DFT results

Formula & Symmetry & Case & observed & Theory & Remark & Result \\
\hline
T′-phase La2CuO4 & - & -1.5% biaxial strain in the (100) plane & - & HSE & - & N(E) within ~0.2 eV of E_F 0.085 states/eV per atom; strain-induced change in total energy 4.404 meV per atom; average in-plane stress (σ_xx + σ_yy)/2 (tensile > 0) -3.292 GPa \\
Al2 Co2 Mo1 Ni1 & I4mm, no. 107 & - & - & EAM (force field) & - & transverse sound velocity v_t of the polycrystalline aggregate 2.300 km/s; elastic Debye temperature θ_D 321.2 K \\
Ba1 F6 V1 & R-3m, no. 166 & - & - & r²SCAN & - & maximum site-projected spin moment 0.840 μB \\
Ag4 In4 Ti3 Zr1 & P-43m, no. 215 & - & - & PET-MAD-S 1.6 (machine-learned potential) & - & G_H 25.74 GPa; VRH-averaged elastic modulus E 70.27 GPa; maximum phonon frequency at Γ (simulation cell) 216.2 1/cm; alloy formation enthalpy from the F-43m parent compounds ZrAgIn and TiAgIn 8.120 meV per atom; Poisson's ratio ν_H in the Hill approximation 0.365; aggregate compressional wave velocity V_P 4.089 km/s \\
rhombohedral Al4C3 & - & -2.4% uniaxial strain along [11-20] & - & PET-OMAD-S (machine-learned potential) & - & direction-averaged lattice contribution to the thermal conductivity at 300 K 22.45 W/(m K); basal-plane (⊥ c) lattice thermal conductivity at T = 300 K 24.68 W/(m K); c-axis κ_lat at 300 K 17.99 W/(m K); average lattice thermal conductivity of the isotopically pure crystal at 300 K 22.51 W/(m K) \\
O6 Sr1 Ta2 & C2/m, no. 12 & - & - & r²SCAN & - & a-axis lattice constant 9.983 angstrom; lattice parameter b 3.864 angstrom; c-axis length 7.558 angstrom; ρ 6.848 g/cm³; mean distance to the closest neighbouring atom 1.946 angstrom; conventional-cell β 114.9 deg \\
Hf2FePd9 & P-3m1 & - & - & GGA-PBEsol & not the ground state & alloy formation enthalpy from the Pm-3m parent compounds FePd3 and HfPd3 -5.540 meV per atom; Poisson's ratio ν_H in the Hill approximation 0.303; aggregate compressional wave velocity V_P 5.050 km/s; transverse sound velocity v_t of the polycrystalline aggregate 2.685 km/s; elastic Debye temperature θ_D 361.8 K \\
Cd1 H5 K1 Na2 & Immm, no. 71 & - & - & PET-OMat-S (machine-learned potential) & - & bulk modulus B 26 GPa \\
Cs1 Li2 Rb1 Te2 & P4mm, no. 99 & - & - & SG4 & - & elastic Debye temperature θ_D 161.9 K \\
rock-salt InN & - & +1% uniaxial strain along [111] & unstrained InN (P63mc): volume = 15.39 Å³/atom (diffraction) & TM & - & mean atomic volume 12.7 Å³ per atom \\
HfZrS3Se & Pm & -1% uniaxial strain along [001] & - & r²SCAN+D3(BJ) & - & mean atomic volume 23.2 Å³ per atom \\
ordered CdSe0.4Te0.6 & R3m, no. 160 & - & - & DFT-LDA & - & computed lowest direct band-gap energy E_dir 0.159 eV \\